Computed values

When the neutral point defect V_{Mg} (next to 2 Bi and 10 Mg) in Mg14MnBi (P-6m2) (32-atom supercell) is calculated with HSE06, the DOS near EF (about ±0.4 eV) is 0.385 states/eV per atom, the spin polarisation of the electronic states near the Fermi level is -4.14 %, the total spin magnetic moment of the cell is 8.23 μ_B and the maximum local spin moment is 4.611 μ_B. We ran HSE12s on a (100) slab of BaMgAg (P4/nmm) (t_film = 4.7 Å) and found that its DOS near EF (about ±0.2 eV) is 0.727 states/eV per atom. We ran LDA on Ta2Mo4BC3 (Amm2) (remark: doubtful: it includes the strain energy of another functional's geometry) and found that its mixing enthalpy with respect to P4/mbm TaMo2B2 and P4/mbm TaMo2C2 is 26.73 meV atom⁻¹. We ran HISS on a (110) slab of RuFeP4 (P2/m) (t_film = 7.3 Å) and found that its VBM depth below vacuum is 5.19 eV. When Hf3Sc3Mn2Ru4 (I4/mmm) is calculated with MACE-MPA-0 (machine-learned potential), the polycrystalline transverse sound velocity is 2.767 km/s and the elastic-constant Debye temperature TD is 356.5 K. When the neutral point defect V_{Ca} in CaCu4Si3 (P4/mmm) (32-atom host supercell, chemical potentials taken from the elemental phases) is calculated with LDA (remark: doubtful: it includes the strain energy of another functional's geometry), the defect formation enthalpy ΔHf is 4.05 eV. We ran r2SCAN+rVV10 on the neutral point defect V_{Cl} in a sheet of palladium(II) chloride (PdCl2) (supercell of 36 atoms, under palladium-rich conditions) (remark: doubtful: it includes the strain energy of another functional's geometry) and found that its defect formation enthalpy ΔHf is 1.61 eV. We ran PBEsol on the point defect B_{C} (next to 3 Hf and 3 Zr) in Hf2Zr2C3 (P-1) (on 1 of 12 sublattice sites) and found that its substitution energy E_sub is 1.15 eV. In experiments on bulk CeRh2B2C (I4/mmm), the band gap is 0 eV (a metal, no gap). We ran PBEsol on a (100) slab of CeRh2B2C (I4/mmm) (t_film = 3.8 Å) and found that its calculated E_gap is 0.00 eV. We ran r2SCAN on a (11-20) slab of AlBNP (P3m1) (t_film = 6.3 Å) and found that its electron affinity (EA) is 3.19 eV. We ran PBEsol on the (110) surface of Mg2Rh (I4/mmm) (6.7 Å film) and found that its DOS near EF (about ±0.2 eV) is 0.489 states/eV per atom. When CsCd4P3 (P4/mmm) is calculated with DD-RSH-CAM, the calculated largest gap near EF is 1.286 eV and the calculated occupied-unoccupied gap is 1.286 eV. We ran r2SCAN0+SOC on the point defect B_{Ga} (site 1 of 2) in In2Ga2Al3N7 (R3m) (on 1 of 6 sublattice sites) and found that its calculated largest gap near EF is 2.912 eV and its calculated occupied-unoccupied gap is 2.912 eV. When a (10-10) slab of Mg3La3AuIn2 (P-62m) (t_film = 19.9 Å) is calculated with BLYP, the calculated E_gap is 0.00 eV. When a (110) slab of NbPd (P4/mmm) (t_film = 11.8 Å) is calculated with r2SCAN+rVV10, the E_vac − EF is 4.29 eV. When the point defect Pt_{Ni} in NiAgAl2 (P4/mmm) (on 1 of 8 sublattice sites) is calculated with LDA, the DOS near EF (about ±0.4 eV) is 0.275 states/eV per atom.